First-principles data

Calculations on ThCu2Sb2 (space group P-3m1) (+2.25% biaxial strain in the (0001) plane, other dimensions held) with PBEsol yield a near-Fermi-level density of states (DOS, window half-width ≈ 0.2 eV) of 0.173 states/eV per atom, a strain energy Es of 15.12 meV/atom and an average in-plane stress (tensile positive) of 4.580 GPa.
Calculations on La2Pt4InSi3 (space group P-4m2, no. 115) (-1% equibiaxial strain in (001)) with PBEsol (remark: doubtful) yield a near-Fermi-level density of states (DOS, window half-width ≈ 0.2 eV) of 0.517 states/eV per atom.
Calculations on MgHf2N (space group R-3m, no. 166) (starting from the C2/m structure) with MGGAC yield a near-Fermi-level density of states (DOS, window half-width ≈ 0.2 eV) of 0.456 states/eV per atom and a Fermi velocity averaged over the Fermi surface of 4.193 10⁵ m/s.
With PBEsol, we obtain for Ga5AlN3As3 (space group P3m1, no. 156) a near-Fermi-level density of states (DOS, window half-width ≈ 0.4 eV) of 0.098 states/eV per atom.
Calculations on Cd2ZnS2Se (space group I4mm, no. 107) with OFR2 yield a calculated bandgap of 0.00 eV.
Calculations on ordered Cs1.5Rb0.5Se (space group Fmmm, no. 69) with LDA (remark: doubtful) yield a direction-averaged hole mass mh (harmonic mean) of 2.579 m₀.
With MACE-MPA-0+D3(BJ) (machine-learned potential), we obtain for Na2TlNbO4 (space group I-42m) (-1% biaxial strain in the (110) plane) a strain energy Es of 0.341 meV/atom and an average in-plane stress (tensile positive) of -0.327 GPa.
With PET-OMat-S (machine-learned potential), we obtain for Mg3InN3 (space group P6_3/mmc, no. 194) a bulk modulus B of 86 GPa.
With PBEsol, we obtain for Ba2Cu2NiO2Se2 (space group I4/mmm, no. 139) a heat of formation of -1.31 eV atom⁻¹.
Calculations on Sr2CaMgCl8 (space group Pmmm, no. 47) with PET-OMat-S (machine-learned potential) yield a configurational energy (Immm ordering taken as zero) of 9.772 meV/atom.
Calculations on AlB2-type HfB2 (space group P6/mmm) (+2% uniaxial strain along [0001]) with TPSS yield a volume of 9.9 Å3/atom. In the lab, unstrained HfB2 (P6/mmm) shows a volume of 9.90 Å³/atom (diffraction).
Calculations on Al2GaP2As (space group I4mm, no. 107) (+1.5% equibiaxial strain in (110)) with r2SCAN yield a volume of 17.3 Å3/atom.
Calculations on cubic perovskite LaAlO3 (+2% equibiaxial strain in (001)) with PBEsol yield a volume of 11.0 Å3/atom. In experiments on unstrained LaAlO3 (Pm-3m), the volume is 11.08 Å³/atom (diffraction).
With OFR2, we obtain for Ni2In-type CaH2 (starting from the Cmcm structure) a median of the optical transition energies of 5.510 eV and a total energy with respect to the P63/mmc structure of 0.00 meV/atom.
With MACE-MPA-0 (machine-learned potential), we obtain for USn (space group R-3m, no. 166) (+0.8% axial strain in the [0001] direction) (remark: without LO-TO splitting) a highest-frequency Γ mode without LO–TO splitting of 138 1/cm.
With rSCAN, we obtain for gamma-ZrH (space group P42/mmc) (+0.8% biaxial strain in the (001) plane) a volume of 13.2 Å3/atom. In experiments on unstrained ZrH (P42/mmc), the volume is 13.01 Å³/atom (diffraction).
Calculations on Ti2MoNi (space group Fm-3m, no. 225) with BEEF-vdW yield a volume of 14.7 Å3/atom.
Calculations on MoNbCSi (space group R3m) (at 3 GPa) with PBEsol yield a near-Fermi-level density of states (DOS, window half-width ≈ 0.2 eV) of 0.849 states/eV per atom and a Fermi velocity averaged over the Fermi surface of 3.661 10⁵ m/s.
Calculations on Nb9AsO25 (space group P4/n) (+1.5% uniaxial strain along [110]) with HSE06 yield a volume of 13.5 Å3/atom.
With SCAN, we obtain for C4H8N2O3 (space group P2_1, no. 4) (at a pressure of 1 GPa) a me* of 2.67 m₀.
Calculations on MnVCo3Ni3 (space group Amm2, no. 38) with PET-OMat-S (machine-learned potential) yield a bulk modulus B of 172 GPa.
With PBEsol, we obtain for Mg2BiSbO6 (space group R-3, no. 148) a me* of 0.80 m₀.
With r2SCAN, we obtain for NbPt6Zn (space group Cmmm, no. 65) a near-Fermi-level density of states (DOS, window half-width ≈ 0.4 eV) of 0.464 states/eV per atom and a configurational energy (P4/mmm ordering taken as zero) of 23.84 meV/atom.
Calculations on ε-Cu3Sn (space group Pmmn, no. 59) with r2SCAN yield a volume of 14.0 Å3/atom. When Cu3Sn (Pmmn) is measured, the volume is 14.05 Å³/atom (diffraction).